| compound | symmetry | case | functional | remark | result | expt. |
|---|---|---|---|---|---|---|
| UCu₂P₂ | P3̄m1, No. 164 | (112̄0)-oriented surface, film 7.7 angstroms in thickness | LDA | - | work function 3.99 eV | - |
| ZnWO₄ (zinc tungstate) | P2/c, No. 13 | Fe on the W site (FeW), 1-in-4 replacement | r2SCAN | - | lattice parameter along the a axis 4.628 Å; b 5.637 Å; c lattice constant 4.887 Å; mean distance between the dopant and its 6 nearest neighbours 1.860 Å; ΔV_atom/V_atom -3.040 % | - |
| LaSnSbO₆ | P312, No. 149 | (112̄0)-oriented surface, film 10.7 angstroms in thickness | PBEsol | - | surface energy 1.27 J/m^2 | - |
| Ca3MgB16 | Pm | - | vdW-DF2 | - | volume 9.8 Å3/atom | - |
| Nb2Al3 | C2/m | (100) surface, 3.5 Å film | PET-OMat-S (machine-learned potential) | - | surface energy 1.80 J/m^2 | - |
| tetragonal yttrium niobate | I4₁/a, No. 88 | - | r2SCAN | - | volume 12.4 Å3/atom | YNbO4 (C2/c): volume 12.22 Å³/atom (diffraction) |
| ordered In₀.₆₂₅Ga₀.₃₇₅P₀.₅As₀.₅ | Cm, No. 8 | neutral antisite Ga on the In sublattice (GaIn) (site 2 of 5), 32 atoms per supercell, pure elements as reference | HSE06 | doubtful: it includes the strain energy of another functional's geometry | formation enthalpy -0.19 eV | - |
| In₆GaSb₇ | C2/m, No. 12 | - | r2SCAN | - | DOS within ~0.4 eV of EF 0.557 states/eV per atom | - |
| SrAuZn2Ga | Fmm2 | - | MACE-MPA-0 (machine-learned potential) | - | volume 21.6 Å3/atom | - |
| TaAl | I4₁/amd, No. 141 | (001)-oriented surface, film 10.7 angstroms in thickness | r2SCAN | - | surface energy 1.96 J/m^2 | - |
| TiNbMo4Ru2 | R-3m | - | PET-OMAD-S (machine-learned potential) | - | volume 15.0 Å3/atom | - |
| Pd₆NiAl₂ | - | thin (001)-oriented layer, thickness ≈ 12 Å, indexed as {110} in the underlying tetragonal cell, Mg substituted for the outermost Al | PBEsol | - | magnetization M 0.07 Bohr magnetons per atom | - |
| GaAlSe₃ | - | two-dimensional (2D) nanosheet | PBEsol | - | lattice parameter along the a axis 3.678 Å; b 12.79 Å; separation of the outermost nuclei along the surface normal 8.593 Å | - |
| KMo2O2Cl7 | C2/c | - | PBEsol0 | - | calculated largest gap near EF 3.273 eV; calculated HOMO-LUMO gap 3.273 eV; maximum spin magnetic moment on a single atom 0.454 Bohr magnetons | - |
| AlBNP | P3m1, No. 156 | (112̄0)-oriented surface, film 9.5 angstroms in thickness | LDA | doubtful: it includes the strain energy of another functional's geometry | surface energy 1.62 J/m^2 | - |
| Li₂LaAlO₄ | I4̄2m, No. 121 | Mg on the Li site (MgLi), 1-in-8 replacement | PBEsol | - | calculated largest gap near EF 4.376 eV; calculated HOMO-LUMO gap 0.000 eV | - |
| LaYGa₂ | P4/mmm, No. 123 | (110)-oriented surface, film 10.2 angstroms in thickness | r2SCAN | - | DOS within ~0.2 eV of EF 0.673 states/eV per atom | - |
| Ca6Mg5Al | C2/m | Mn substituting for Mg (site 1 of 3), 1 in 10 | r2SCAN | - | DOS within ~0.4 eV of EF 0.684 states/eV per atom; spin polarization near EF -0.77 %; net spin magnetisation per cell 4.316 Bohr magnetons; maximum spin magnetic moment on a single atom 4.353 Bohr magnetons | - |
| rutile molybdenum dioxide | P4₂/mnm, No. 136 | - | vdW-DF2 | - | calculated energy band gap 0.00 eV | - |
| PbHfO₃ (lead hafnate) | C2/m, No. 12 | (110)-oriented surface, film 7.5 angstroms in thickness | HSE06 | - | EA 1.89 eV | - |
| RuAgF₆ | R3̄, No. 148 | neutral interstitial Ag (Agᵢ), supercell of 32 atoms | CAM-B3LYP | - | calculated HOMO-LUMO gap 3.252 eV; net spin magnetisation per cell 11 Bohr magnetons; maximum spin magnetic moment on a single atom 2.270 Bohr magnetons | - |
| Sc₄TiN₅ | I4/mmm, No. 139 | - | HSEsol | - | DOS within ~0.2 eV of EF 0.122 states/eV per atom | - |
| RhPCl₂ | - | two-dimensional (2D) nanosheet | HSE03 | - | calculated largest gap near EF 2.975 eV; calculated HOMO-LUMO gap 2.975 eV | - |
| YRhZn4 | F-43m | neutral Rh vacancy, 24-atom cell, from the pure elements | LDA | doubtful: it includes the strain energy of another functional's geometry | formation enthalpy 2.94 eV | - |